Computed values

| compound | symmetry | functional | mean atomic volume [Å³ per atom] | experimental value |
|---|---|---|---|---|
| NaIn | Pm-3m | PET-OMAD-S (machine-learned potential) | 25.5 | NaIn (Fd-3m): volume = 24.63 Å³/atom (diffraction) |
| hexagonal SrPtSb | P-6m2 | DFT-r2SCAN | 27.0 | - |
| rhombohedral LiFeO2 | R-3m | PET-OMat-S (machine-learned potential) | 8.7 | - |
| hexagonal WN | P-6m2 | DFT-PBE | 10.3 | volume = 10.23 Å³/atom (diffraction) |